Simulation summary

* As$_2$Cu$_4$LiP (P4/mmm, No. 123): PET-OMAD-S (machine-learned potential) elastic stiffness coefficient c$_{44}$ 5.60 GPa
* rock-salt ZnO (Fm-3m): HSE06 hybrid DFT theoretical bandgap 2.67 eV; vs lab value: ZnO (hexagonal, P63mc): band gap 3.3 eV
* ordered Cd$_{0.5}$Zn$_{0.5}$O (P-4m2, No. 115): LAK theoretical minimum direct energy gap 0.546 eV
* zinc-blende GaP (F-43m), +1% uniaxial strain along [110]: DFT-LDA volume per atom 20.0 Å3/atom; vs lab value: unstrained GaP (F-43m): volume 20.24 Å³/atom (diffraction)
* FeTi (Pm-3m): EAM (force field) volume per atom 14.1 Å3/atom; vs lab value: volume 13.18 Å³/atom (diffraction)
* Cd$_2$N$_4$WZn (Pc, No. 7), -0.75% biaxial strain in the (001) plane: r2SCAN meta-GGA longest W bond length in the first coordination shell 1.889 Å, out-of-plane strain ε$_⊥$ for the (001) orientation 0.805 %
* Ge$_2$Ni$_3$PtSi$_2$ (Pm, No. 6): DFT (PBEsol) cell length a 5.321 Å, b-axis lattice constant 3.442 Å, unit-cell edge length c 11.59 Å, density 8.957 g/cc, average nearest-neighbour interatomic distance 2.329 Å, interaxial angle β in the conventional cell 90.14 degrees
* O$_2$Ti(B) (C2/m, No. 12): Buckingham (force field) volume per atom 11.9 Å3/atom; vs lab value: TiO2 (P42/mnm): volume 10.39 Å³/atom (diffraction)
* MnSnS3 (R3): MACE-MPA-0 (machine-learned potential) (remark: without LO-TO splitting) ω$_{max}$(Γ) 268 1/cm
* AgLi (P3m1, No. 156), +1% uniaxial strain along [11-20]: WC density of states within about 0.2 eV of the Fermi energy 0.325 states/eV per atom, ⟨v$_F$⟩ 9.746 10⁵ m/s, uniaxial tensile stress (negative in compression) 0.165 GPa
* ordered InAs$_{0.4}$Sb$_{0.6}$ (R3m, No. 160): DFT (PBE) heat of formation -0.15 eV atom⁻¹
* Nb$_2$O$_5$ (Pmmn, No. 59), +1.5% biaxial strain in the (010) plane: r2SCAN+rVV10 direction-averaged hole mass m$_h$ (harmonic mean) 2.119 m_e
* Cu$_6$InSn (P4/mmm, No. 123), +0.5% biaxial strain in the (001) plane: PBE+D3(BJ) volume per atom 14.1 Å3/atom
* PtTi (Pm-3m, No. 221), on the lattice of HfPt: WC density of states within about 0.2 eV of the Fermi energy 1.579 states/eV per atom, ⟨v$_F$⟩ 3.513 10⁵ m/s
* rock-salt AgCl (Fm-3m), +3% biaxial strain in the (110) plane, other dimensions held: DFT (PBE) (remark: without LO-TO splitting) ω$_{max}$(Γ) 73 1/cm; vs lab value: unstrained AgCl (Fm-3m): highest zone-centre phonon 105 cm⁻¹ (290 K, far-infrared reflection)
* Au (Im-3m): DFT (PBE) ⟨v$_F$⟩ 13.99 10⁵ m/s, elastic stiffness coefficient c$_{11}$ 136.4 GPa, elastic stiffness coefficient c$_{12}$ 146.6 GPa, elastic stiffness coefficient c$_{44}$ 60.20 GPa